Calculated properties

* Nb5Pt3B (P63/mcm): DFT-r2SCAN volume 15.8 Å³/atom
* tetragonal CeAlSi (I41md, tetragonal): DFT-r2SCAN volume 22.0 Å³/atom
* trigonal CdTa2S4 (P3m1, trigonal): r²SCAN+rVV10 volume 20.1 Å³/atom
* monoclinic K2MnRuO4 (P2/m, monoclinic): r²SCAN+U volume 13.1 Å³/atom
* LaOs2Si2 (I4/mmm): DFT-r2SCAN volume 17.9 Å³/atom
* monoclinic AgAuF5 (P2/c, monoclinic): DFT-r2SCAN volume 15.8 Å³/atom
* tetragonal Li4UO5 (I4/m, tetragonal): DFT-r2SCAN volume 9.9 Å³/atom
* orthorhombic Cs2BeVF6 (Pmc21, orthorhombic): r²SCAN+U volume 18.9 Å³/atom
* orthorhombic Pd2AgSn6 (Immm, orthorhombic): DFT-r2SCAN volume 23.6 Å³/atom
* triclinic Fe3V3O10 (P-1, triclinic): r²SCAN+U volume 10.3 Å³/atom
* rock-salt CsF (Fm-3m): DFT-r2SCAN volume 27.1 Å³/atom [lab value: volume 27.11 Å³/atom (diffraction)]
* ReB2-type MnB2 (P63/mmc), no spin: DFT-PBE volume 7.7 Å³/atom [lab value: MnB2 (P6/mmm): volume 7.93 Å³/atom (diffraction)]